First-principles data

r²SCAN run on Ba2MgUO6 (Fm-3m), +1% biaxial strain in the (111) plane (remark: without LO-TO splitting) finished: maximum zone-center phonon frequency (no LO-TO splitting) = 741 cm⁻¹; vs experiment: unstrained Ba2MgUO6 (Fm-3m): highest zone-centre phonon 753 cm⁻¹ (powder, Raman)
PBEsol run on tetragonal GeSb2Te4 (I-4m2, No. 119) finished: volume = 30.7 Å³ per atom
r²SCAN run on monoclinic C20H12N4S4 (C2/c, No. 15), under an applied pressure of 2 GPa finished: theoretical Eg = 1.31 eV
GW (G0W0@r2SCAN) run on beta-SiC finished: theoretical minimum direct band gap = 5.867 eV; vs experiment: smallest direct gap 6.0 eV (cubic, 300 K)
PBEsol run on orthorhombic CrFeB2 (Cmcm, No. 63) finished: net spin moment = 0.40 μB per atom
PBEsol run on monoclinic FeTaNbO6 (Cm, No. 8), parallel magnetic moments finished: net spin moment = 0.44 μB per atom
LDA run on tetragonal Ta2MnPd9 (P4/mmm, No. 123) finished: density of states within about 0.4 eV of the Fermi energy = 0.588 states/eV per atom, spin polarization near EF = -2.80 %, maximum spin magnetic moment on a single atom = 4.006 μ_B
optB88-vdW run on CuAgSb2O4 (Pmn21) (remark: doubtful: it includes the strain energy of another functional's geometry) finished: formation enthalpy = -0.94 eV/atom